{"compound": "HAsO3", "space_group": "C2/c", "method": "rev-vdW-DF2", "theoretical smallest direct band-gap energy Eg,dir [eV]": 3.01}
{"compound": "YTm2SiO5N", "space_group": "Cmc21", "method": "DFT-HSE06", "remark": "4f levels left out", "theoretical smallest direct band-gap energy Eg,dir [eV]": 5.10, "theoretical E_gap with SO coupling [eV]": 5.06}
{"compound": "chalcopyrite SnZnN2", "space_group": "I-42d", "method": "DFT-HSE06", "theoretical smallest direct band-gap energy Eg,dir [eV]": 1.19, "theoretical E_gap with SO coupling [eV]": 1.19}
{"compound": "ReGaCs2N4", "space_group": "I-4", "method": "DFT-HSE06", "theoretical smallest direct band-gap energy Eg,dir [eV]": 3.53}
{"compound": "NiZnB2O5", "space_group": "P-1", "method": "DFT-PBEsol", "theoretical smallest direct band-gap energy Eg,dir [eV]": 1.50}
{"compound": "orthorhombic perovskite TaNaO3", "space_group": "Pnma", "method": "DFT-HSE06", "theoretical smallest direct band-gap energy Eg,dir [eV]": 4.17, "theoretical E_gap with SO coupling [eV]": 4.06, "density ρ [g/cm^3]": 7.12, "energy above the convex hull of competing phases [meV per atom]": -51, "experiment": "band gap = 3.96 eV (perovskite), band gap = 4.0 eV (orthorhombic perovskite), density = 7.119 g/cm³ (perovskite type, X-ray cell volume)"}
{"compound": "Ti16Ge8O47Te", "space_group": "P1", "method": "DFT-HSE06", "theoretical smallest direct band-gap energy Eg,dir [eV]": 3.72, "theoretical E_gap with SO coupling [eV]": 3.70, "density ρ [g/cm^3]": 2.65, "energy above the convex hull of competing phases [meV per atom]": 65}
{"compound": "half-Heusler RhHfAs", "method": "DFT-HSE06", "theoretical smallest direct band-gap energy Eg,dir [eV]": 0.99, "theoretical E_gap with SO coupling [eV]": 0.98}
{"compound": "BaLiKGeO4", "space_group": "I-4", "method": "DFT-HSE06", "theoretical smallest direct band-gap energy Eg,dir [eV]": 5.81, "density ρ [g/cm^3]": 4.50, "energy above the convex hull of competing phases [meV per atom]": 54}
{"compound": "VAl2CoO6", "space_group": "R3", "method": "DFT-HSE06", "theoretical smallest direct band-gap energy Eg,dir [eV]": 2.93}
{"compound": "WScNiLiO6", "space_group": "R3", "method": "DFT-HSE06", "theoretical smallest direct band-gap energy Eg,dir [eV]": 4.32, "density ρ [g/cm^3]": 6.12, "energy above the convex hull of competing phases [meV per atom]": 49}
{"compound": "In2VO8As", "space_group": "Amm2", "method": "DFT-HSE06", "theoretical smallest direct band-gap energy Eg,dir [eV]": 4.32}
{"compound": "Ca2ErTaO6", "space_group": "Pc", "method": "DFT-HSE06", "remark": "4f levels left out", "theoretical smallest direct band-gap energy Eg,dir [eV]": 6.15}
{"compound": "GaInSe3", "space_group": "R3m", "method": "DFT-HSE06", "theoretical smallest direct band-gap energy Eg,dir [eV]": 1.27}
{"compound": "HgMg3Te4", "space_group": "P-43m", "method": "DFT-HSE06", "theoretical smallest direct band-gap energy Eg,dir [eV]": 1.99}
{"compound": "Ta2HfBi2Sr2O12", "space_group": "Pc", "method": "DFT-HSE06", "theoretical smallest direct band-gap energy Eg,dir [eV]": 3.69}
{"compound": "SnPbCa2Te4", "space_group": "R-3m", "method": "DFT-HSE06", "theoretical smallest direct band-gap energy Eg,dir [eV]": 1.73, "theoretical E_gap with SO coupling [eV]": 1.11}
{"compound": "La2H2TeF2", "space_group": "R-3m", "method": "DFT-HSE06", "theoretical smallest direct band-gap energy Eg,dir [eV]": 2.46, "theoretical E_gap with SO coupling [eV]": 2.18, "density ρ [g/cm^3]": 6.02, "energy above the convex hull of competing phases [meV per atom]": 68}
{"compound": "wolframite TaInO4", "method": "DFT-HSE06", "theoretical smallest direct band-gap energy Eg,dir [eV]": 5.53, "density ρ [g/cm^3]": 8.25, "energy above the convex hull of competing phases [meV per atom]": -54}
{"compound": "CuNdLi2OSeS", "space_group": "Pmmn", "method": "DFT-HSE06", "remark": "4f levels left out", "theoretical smallest direct band-gap energy Eg,dir [eV]": 3.00}
{"compound": "AlSr3O4F", "space_group": "I4/mcm", "method": "DFT-HSE06", "theoretical smallest direct band-gap energy Eg,dir [eV]": 6.30}
{"compound": "Zn2CdMgSe4", "space_group": "I-42m", "method": "r2SCAN+rVV10", "theoretical smallest direct band-gap energy Eg,dir [eV]": 1.91}
{"compound": "NbTiGdO6", "space_group": "Pna21", "method": "DFT-HSE06", "theoretical smallest direct band-gap energy Eg,dir [eV]": 4.67}
{"compound": "WLi4O5", "space_group": "P-1", "method": "DFT-HSE06", "theoretical smallest direct band-gap energy Eg,dir [eV]": 5.09, "experiment": "optical gap = 4.12 eV (powder, absorption onset in UV-Vis diffuse reflectance)"}